Computed values

Task: estimate the DFT (PBEsol) result for AlGaAsSb/Ga3InAs4 (cation first, ε = +1% in Ga3InAs4).
Answer: size of the barrier's strain 1.30 %

Q: What does DFT (PBE) give for ReHf in Pm-3m?
A: The net magnetic moment is 0.0 μB per atom.

Task: estimate the r2SCAN+D4 result for the (001) YGeCl5 surface in P21/m.
Answer: surface energy 0.1 J/m²

Q: What does r2SCAN+rVV10 give for the (111) surface of NbN in Fm-3m (remark: perhaps lowered by a distortion)?
A: The surface energy is 2.4 J/m².

Q: What does HSE06 hybrid DFT give for Zn2Li3SbO6 in C2/m?
A: The calculated band gap is 4.5 eV.

Q: What does our DFT code (r2SCAN, Freysoldt) give for the 2Sc–vacancy complex in Y2O3 (four-coordinated vacancy site, Δμ(O) = −2 eV)?
A: The depth of the first electron is 2.00 eV, the correlation energy U is 0.843 eV and the binding energy is 0.724 eV.

Q: What does optB86b-vdW give for Sn7BiF32 in P4/mmm?
A: The net magnetic moment is 0.0 μB per atom.

Q: What does r2SCAN meta-GGA give for L21 InCu2Lu?
A: The volume is 17 Å³ per atom.
Measurements on it find a volume of 17.24 Å³/atom (diffraction).

Task: estimate the r2SCAN meta-GGA result for In3U in Pm-3m.
Answer: density 9.74 g/cm³, energy above competing phases -129 meV/atom, cohesive energy 3.47 eV/atom and states at Fermi level 0.46 per eV per atom

Q: What does r2SCAN meta-GGA give for Al4Fe8U in I4/mmm?
A: The density is 7.29 g/cm³, the energy above competing phases is 81 meV/atom, the cohesive energy is 4.53 eV/atom and the states at Fermi level is 0.58 per eV per atom.

Q: What does an independent-particle absorption spectrum (r2SCAN, shifted to HSE06's gap) give for ordered Ge0.75Si0.25O2 in P21/c (gap: HSE06, wavelength: 589, thickness: 500)?
A: The calculated height of the onset of absorption above the band gap is 0.86 eV, the refractive index at 589 nm is 1.89 and the birefringence at 589 nm is 0.082.

Task: estimate the r2SCAN+rVV10 result for Ca2Sr4Se3Cl6 in P31m.
Answer: formation energy -2.6 eV per atom

Task: estimate the DFT (PBE) result for Ba2La2Bi3 in I213.
Answer: volume 38 Å³ per atom

Task: estimate the r2SCAN meta-GGA result for Ni3EuNdAs4 in P4mm.
Answer: volume 18 Å³ per atom

Task: estimate the HSE06 hybrid DFT result for ZrNCl in P-3m1.
Answer: calculated band gap 2.8 eV
Experiment gives ZrNCl (R-3m) a band gap of 3.0 eV.

Q: What does the learned potential PET-OMATPES, at its own relaxed structure and not DFT's give for AlZrNi2 in P63/mmc?
A: The volume, as a learned potential alone relaxes it is 14.33 Å³ per atom, the formation energy, as a learned potential alone relaxes it is -0.623 eV per atom and the energy above rivals, as a learned potential alone relaxes it is -23 meV per atom.

Task: estimate the r2SCAN meta-GGA result for Ni2Lu5Sb in I4/mcm.
Answer: volume 22 Å³ per atom

Q: What does HSE06 hybrid DFT give for Bi2Mg2Sr in P-3m1?
A: The calculated band gap is 1.1 eV.

Q: What does r2SCAN meta-GGA give for CN|Si2Ge2Si2|H at −3% strain with 7×10¹² electrons per cm²?
A: The Stark shift of the gap is -58 meV, the gate voltage is -2.84 V and the capacitance-equivalent thickness is 1.86 nm.

Task: estimate the DFT (PBE) result for the (001) CdPtSr surface in Pnma.
Answer: work function 2.6 eV

Task: estimate the DFT code (PBE-D4) result for GaSc[Ir(CN)6]2 at −1% strain.
Answer: stiffness under even strain 35.0 GPa, binding of H2O 31.6 kJ/mol and largest sphere that fits 3.81 Å

Task: estimate the r2SCAN meta-GGA result for Sc2NF3 in Pn-3m.
Answer: bulk modulus 159 GPa

Task: estimate the VASP (PBEsol with hybrid band edges) result for gallium-doped Ge–43% Si alloy grown at 500 °C with a dopant concentration of 10^19.62 cm⁻³.
Answer: log10 of the holes per cm³ 19.62, acceptor level 0.0232 eV, log10 of the compensating charge per cm³ 12.32 and supersaturation 0.0322 eV

Task: estimate the r2SCAN meta-GGA result for CaPd6Sn in Fm-3m.
Answer: volume 16 Å³ per atom